| Crystal | Symmetry | System | Functional | Result | experiment |
|---|---|---|---|---|---|
| Ca2Ni3As | R-3m, #166 | - | DFT (PBEsol) | electronic density of states near the Fermi level (within about 0.2 eV) 0.553 states/eV per atom; Hill-averaged shear modulus GH 45.69 GPa; E_Hill 119.1 GPa; C11 177.8 GPa; C12 59.78 GPa; C13 66.06 GPa | - |
| Sc6O | P-31m, #162 | -4.5% uniaxial strain along [0001] | HSE06 hybrid DFT | electronic density of states near the Fermi level (within about 0.2 eV) 1.052 states/eV per atom; strain energy per atom 18.05 meV atom⁻¹; uniaxial stress (+ tensile, − compressive) -5.813 GPa | - |
| MoPt2 | Immm, #71 | - | AM05 | electronic density of states near the Fermi level (within about 0.2 eV) 0.607 states/eV per atom; Fermi-surface average of vF 5.365 10⁵ m/s | - |
| Ag3Au2Zn | P4/mmm | on the lattice of Mg3Au2Zn | r2SCAN meta-GGA | electronic density of states near the Fermi level (within about 0.2 eV) 0.258 states/eV per atom; orientationally averaged unscreened plasma frequency 7.995 eV; in-plane Drude plasma frequency 8.060 eV; Drude plasma energy ħω_p along the c axis 7.864 eV; direction-averaged ρλ 9.759 10⁻¹⁶ Ω m²; basal-plane ρλ 9.542 10⁻¹⁶ Ω m² | - |
| TcAgF6 | R-3 | - | OFR2 | electronic density of states near the Fermi level (within about 0.2 eV) 1.752 states/eV per atom | - |
| sudovikovite (PtSe2) | - | +1.5% uniaxial strain along [11-20] | MS1 | electronic density of states near the Fermi level (within about 0.2 eV) 0.156 states/eV per atom; Fermi-surface average of vF 3.451 10⁵ m/s | - |
| NbInPb | Cmcm, #63 | - | BEEF-vdW | electronic density of states near the Fermi level (within about 0.2 eV) 0.445 states/eV per atom | - |
| Si4C3Ge | P-43m, #215 | +0.5% biaxial strain in the (001) plane | DFT (PBEsol) | electronic density of states near the Fermi level (within about 0.2 eV) 0.138 states/eV per atom; strain energy per atom 0.521 meV atom⁻¹; average in-plane stress (tensile positive) 1.443 GPa | - |
| Cu3Au-type Mn3Ge | - | - | DFT (PBEsol) | electronic density of states near the Fermi level (within about 0.2 eV) 1.125 states/eV per atom; Fermi-surface average of vF 1.858 10⁵ m/s; spin polarization around the Fermi energy 63.25 %; maximum local spin moment 1.687 μ_B | ordered moment 0.87 μB (powder, for Mn, saturation magnetisation per Mn) |
| MnAu2 | I4/mmm, #139 | - | PBEsol+SOC | electronic density of states near the Fermi level (within about 0.2 eV) 0.329 states/eV per atom; maximum local spin moment 3.830 μ_B; maximum magnitude of the site-projected orbital moment 0.015 μ_B | ordered moment 3.04 μB (tetragonal, for Mn, 290 K) |
| NiCuAl | Cmcm | +2.4% biaxial strain in the (010) plane, other dimensions held | DFT (PBEsol) | electronic density of states near the Fermi level (within about 0.2 eV) 0.310 states/eV per atom; strain energy per atom 15.35 meV atom⁻¹; average in-plane stress (tensile positive) 8.252 GPa | - |
| HfTaWMo | Pm | - | DFT-LDA | electronic density of states near the Fermi level (within about 0.2 eV) 0.948 states/eV per atom; Fermi-surface average of vF 4.586 10⁵ m/s | - |